DFT-PBEsol gives BeHg2Zn (space group No. 4) a mean atomic volume of 18 Å³ per atom. rVV10 predicts that ZnAl2P2I2 (space group No. 160) (3 GPa) has a mean atomic volume of 25 Å³ per atom. PET-OMAD-S (machine-learned potential) predicts that MgGaAlO4 (space group No. 74) (+1% biaxial strain parallel to (001)) has a mean atomic volume of 10 Å³ per atom. r2SCAN+D3(BJ) predicts that Cd3Sn5O8 (space group No. 99) has a mean atomic volume of 17 Å³ per atom. DFT-PBE gives CdCo2O3 (space group No. 156) (remark: not the ground state) a mean atomic volume of 13 Å³ per atom. DFT (LDA) gives rutile SnO2 (-0.8% biaxial strain parallel to (001)) a mean atomic volume of 12 Å³ per atom. In experiments on unstrained SnO2 (P42/mnm), the volume is 11.91 Å³/atom (diffraction). MACE-MPA-0 (machine-learned potential) gives Ba3In2O3S3 (space group No. 44) a mean atomic volume of 24 Å³ per atom. DFT-PBEsol gives K3NaTe2O8 (space group No. 164) a mean atomic volume of 17 Å³ per atom. PET-MAD-S 1.6 (machine-learned potential) gives ZnTe (space group No. 186) (ε_[0001] = +0.5%, uniaxial) a mean atomic volume of 29 Å³ per atom. As measured, unstrained ZnTe (F-43m) has a volume of 28.08 Å³/atom (diffraction). DFT-PBEsol predicts that HfGeO4 (space group No. 115) has a mean atomic volume of 10 Å³ per atom. When HfGeO4 (I41/a) is measured, the volume is 10.34 Å³/atom (diffraction). DFT-PBE gives pyrochlore Cd2Nb2O7 a mean atomic volume of 13 Å³ per atom. In the lab, it shows a volume of 12.67 Å³/atom (diffraction). GFN1-xTB (tight binding) gives W7Nb (space group P-4m2) (+1.6% uniaxial strain along [100]) a mean atomic volume of 18 Å³ per atom. optB86b-vdW gives PbSn4Te5 (space group No. 139) a mean atomic volume of 33 Å³ per atom. PBE+U gives La3Ga5VO14 (space group No. 150) a mean atomic volume of 13 Å³ per atom. revPBE+D3(BJ) predicts that Na3SbS3 (space group No. 161) has a mean atomic volume of 22 Å³ per atom. DFT-PBE predicts that Cd4HfSnO8 (space group No. 10) (-0.5% biaxial strain parallel to (010)) has a mean atomic volume of 13 Å³ per atom.